WTa₃S₈ (#187); r2SCAN+rVV10; electronic density of states near the Fermi level (within about 0.4 eV): 0.468 states/eV per atom
La₂Ir₃CdSi₄ (#115), at 1.5 gigapascals; DFT-r2SCAN; atomic volume: 18.4 Å³/atom
MnAu₆Cd (#12); DFT-PBEsol; ⟨d⟩ from the Cd site to its 12 NNs: 2.909 Å
TiRhAgSn (F-43m); PET-MAD-S 1.6 (machine-learned potential) (remark: doubtful: the cell is unstable against strain in DFT); incompressibility: 152 GPa
In₂C₃N₆ (#12); DFT-r2SCAN; atomic volume: 11.6 Å³/atom
MoMnFeGa (#216); WC; ΔE_f: -0.10 eV/atom
VZrPtSe₆ (#156); SevenNet-0 (machine-learned potential) (remark: doubtful: it includes the strain energy of another functional's geometry); ΔE_f: -0.76 eV/atom
HfTiNi₂Si₂ (#38), +1.5% isotropic strain within the (001) plane; DFT (LDA); calculated band gap: 0.00 eV
carbon bisulfide (CS₂) (#136); evGW0@r2SCAN; calculated direct band gap: 5.861 eV
ScHfNi4Al2 (P-6m2); DFT-HSE06; C33: 198.4 GPa; C44: 42.15 GPa; polycrystalline Poisson's ratio ν (Hill average): 0.343; polycrystalline longitudinal elastic wave velocity v_l: 5.316 km/s; transverse sound velocity v_t of the polycrystalline aggregate: 2.598 km/s; Θ_D (elastic): 357.7 K
K₂Li₄SbAs (#25); DFT-r2SCAN; median of the energy distribution of optical transitions: 4.010 eV
Mg₂PN₃ (#36), +1.2% isotropic strain within the (100) plane; DD-r2SCANH; calculated band gap: 5.98 eV; vs expt.: unstrained Mg2PN3 (Cmc21): optical gap 5.0 eV (at an unstated temperature, by diffuse reflectance spectroscopy)
Pb₄Mg₂Se₅Te (#164), +2.4% isotropic strain within the (112̄0) plane; DFT-r2SCAN; hole conductivity effective mass (directional harmonic mean): 0.197 m_e; strain energy: 8.608 meV/atom; mean biaxial stress (tension positive): 1.977 GPa
vanadium trichloride (VCl₃), ultrathin sheet, in the unit cell of TiCl₃; DFT-r2SCAN; average nearest-neighbor distance: 2.398 Å; thickness between the outermost atoms: 2.656 Å; ⟨d⟩ from the V site to its 6 NNs: 2.398 Å
CaAu₂GeS₂Se₂ (#5); TASK; hole conductivity effective mass (directional harmonic mean): 0.718 m_e
K₄Cd₄As₂BiSb (#107); PET-MAD-S 1.6 (machine-learned potential); C44: 12.39 GPa; polycrystalline Poisson's ratio ν (Hill average): 0.252; polycrystalline longitudinal elastic wave velocity v_l: 3.004 km/s; transverse sound velocity v_t of the polycrystalline aggregate: 1.730 km/s; Θ_D (elastic): 183.9 K